Crystal	Symmetry	Theory	Result	experiment
orthorhombic WRu$_{2}$Ag	Ama2, orthorhombic	MACE-MPA-0 (machine-learned potential)	arithmetic mean of the Voigt and Reuss shear moduli 76.66 GPa; modulus of elasticity (Hill average) 208.8 GPa; Poisson's ratio (Voigt–Reuss–Hill average) 0.362; longitudinal acoustic velocity (polycrystalline average) 5.084 km/s; transverse wave speed c$_{T}$ in a polycrystalline solid 2.367 km/s; elastic Debye temperature θ$_{D}$ 321.9 K	-
tetragonal Ca$_{4}$AsS$_{2}$Cl	I4/mmm, tetragonal	DFT (LDA)	arithmetic mean of the Voigt and Reuss shear moduli 38.88 GPa; modulus of elasticity (Hill average) 94.65 GPa; elastic constant C$_{11}$ 137.1 GPa; elastic constant C$_{12}$ 19.29 GPa; elastic constant C$_{13}$ 19.35 GPa; elastic constant C$_{33}$ 113.5 GPa	-
orthorhombic YTaO$_{4}$	Cmc2$_{1}$, orthorhombic	MACE-MPA-0+D3(BJ) (machine-learned potential)	arithmetic mean of the Voigt and Reuss shear moduli 69.39 GPa; modulus of elasticity (Hill average) 172.8 GPa; Poisson's ratio (Voigt–Reuss–Hill average) 0.245; longitudinal acoustic velocity (polycrystalline average) 5.461 km/s; transverse wave speed c$_{T}$ in a polycrystalline solid 3.172 km/s; elastic Debye temperature θ$_{D}$ 441.2 K	YTaO4 (P2/c): Young's modulus 182 GPa (film, nanoindentation)
orthorhombic Al$_{4}$P$_{2}$AsSb	Pmm2, orthorhombic	GFN1-xTB (tight binding)	arithmetic mean of the Voigt and Reuss shear moduli 28.51 GPa; modulus of elasticity (Hill average) 75.32 GPa; Poisson's ratio (Voigt–Reuss–Hill average) 0.321; H$_{V}$ (empirical estimate) 4.305 GPa; longitudinal acoustic velocity (polycrystalline average) 5.616 km/s; transverse wave speed c$_{T}$ in a polycrystalline solid 2.884 km/s	-
tetragonal TlK$_{4}$CuO$_{2}$S	P4/mmm, tetragonal	DFT-PBEsol	arithmetic mean of the Voigt and Reuss shear moduli 11.26 GPa; modulus of elasticity (Hill average) 29.92 GPa; elastic constant C$_{11}$ 49.78 GPa; elastic constant C$_{12}$ 6.50 GPa; elastic constant C$_{13}$ 21.53 GPa	-
rhombohedral La$_{3}$Au$_{3}$Sb$_{2}$AsH$_{3}$	R3, rhombohedral	DFT-PBEsol	arithmetic mean of the Voigt and Reuss shear moduli 44.98 GPa; modulus of elasticity (Hill average) 114.2 GPa; highest zone-center phonon frequency of the computed cell 1281 cm^-1; alloy formation enthalpy from the P3m1 parent compounds LaAuAsH and LaAuSbH 2.608 meV atom⁻¹; Poisson's ratio (Voigt–Reuss–Hill average) 0.269; longitudinal acoustic velocity (polycrystalline average) 3.883 km/s	-
cubic Cs$_{2}$NaLuI$_{6}$	Fm$\bar{3}$m, cubic	N12	arithmetic mean of the Voigt and Reuss shear moduli 6.37 GPa; modulus of elasticity (Hill average) 16.28 GPa; elastic constant C$_{11}$ 24.77 GPa; elastic constant C$_{12}$ 5.98 GPa; elastic constant C$_{44}$ 4.89 GPa	-
half-Heusler NaCdAs	-	DFT-PBEsol	arithmetic mean of the Voigt and Reuss shear moduli 25.44 GPa; modulus of elasticity (Hill average) 64.14 GPa; elastic constant C$_{11}$ 80.77 GPa; elastic constant C$_{12}$ 26.57 GPa; elastic constant C$_{44}$ 24.39 GPa; Poisson's ratio (Voigt–Reuss–Hill average) 0.261	-
tetragonal CrNi$_{5}$	P4/mmm, tetragonal	MEAM (force field)	arithmetic mean of the Voigt and Reuss shear moduli 82.08 GPa; modulus of elasticity (Hill average) 214.5 GPa; elastic constant C$_{11}$ 324.4 GPa; elastic constant C$_{12}$ 79.64 GPa; elastic constant C$_{13}$ 152.8 GPa; elastic constant C$_{33}$ 246.1 GPa	-
monoclinic MgTa$_{2}$O$_{6}$	C2/m, monoclinic	DFT-PBEsol	arithmetic mean of the Voigt and Reuss shear moduli 48.28 GPa; modulus of elasticity (Hill average) 127.4 GPa; Poisson's ratio (Voigt–Reuss–Hill average) 0.319; longitudinal acoustic velocity (polycrystalline average) 5.016 km/s; transverse wave speed c$_{T}$ in a polycrystalline solid 2.587 km/s; elastic Debye temperature θ$_{D}$ 373.3 K	-
monoclinic GaAlNAs	Cc, monoclinic	PET-OMat-S (machine-learned potential)	arithmetic mean of the Voigt and Reuss shear moduli 62.69 GPa; modulus of elasticity (Hill average) 156.3 GPa; Poisson's ratio (Voigt–Reuss–Hill average) 0.247; H$_{V}$ (empirical estimate) 9.466 GPa; longitudinal acoustic velocity (polycrystalline average) 6.279 km/s; transverse wave speed c$_{T}$ in a polycrystalline solid 3.640 km/s	-
NiAgAl4	P4/mmm	MACE-MPA-0 (machine-learned potential)	arithmetic mean of the Voigt and Reuss shear moduli 41.11 GPa; modulus of elasticity (Hill average) 107.6 GPa; elastic constant C$_{11}$ 140.9 GPa; elastic constant C$_{12}$ 61.92 GPa; elastic constant C$_{13}$ 74.80 GPa; elastic constant C$_{33}$ 139.2 GPa	-
rhombohedral CdHg$_{3}$S$_{2}$Te$_{2}$	R3m, rhombohedral	PET-MAD-S 1.6 (machine-learned potential)	arithmetic mean of the Voigt and Reuss shear moduli 10.40 GPa; modulus of elasticity (Hill average) 28.86 GPa; elastic constant C$_{11}$ 64.74 GPa; elastic constant C$_{12}$ 32.40 GPa; elastic constant C$_{13}$ 29.28 GPa; elastic constant C$_{33}$ 74.23 GPa	-
CaLaAg4	Imm2	PET-OMat-S (machine-learned potential)	arithmetic mean of the Voigt and Reuss shear moduli 13.99 GPa; modulus of elasticity (Hill average) 38.50 GPa; Poisson's ratio (Voigt–Reuss–Hill average) 0.376; longitudinal acoustic velocity (polycrystalline average) 3.187 km/s; transverse wave speed c$_{T}$ in a polycrystalline solid 1.420 km/s; elastic Debye temperature θ$_{D}$ 164.6 K	-
tetragonal SrTiNiAs$_{2}$	I$\bar{4}$m2, tetragonal	PET-OMat-S (machine-learned potential)	arithmetic mean of the Voigt and Reuss shear moduli 28.47 GPa; modulus of elasticity (Hill average) 74.47 GPa; elastic constant C$_{11}$ 113.2 GPa; elastic constant C$_{12}$ 45.71 GPa; elastic constant C$_{13}$ 46.47 GPa; elastic constant C$_{33}$ 83.47 GPa	-
RbClF	I4/mmm	PET-MAD-S 1.6 (machine-learned potential)	arithmetic mean of the Voigt and Reuss shear moduli 7.06 GPa; modulus of elasticity (Hill average) 19.24 GPa; elastic constant C$_{11}$ 36.92 GPa; elastic constant C$_{12}$ 19.35 GPa; elastic constant C$_{13}$ 10.11 GPa; elastic constant C$_{33}$ 59.52 GPa	-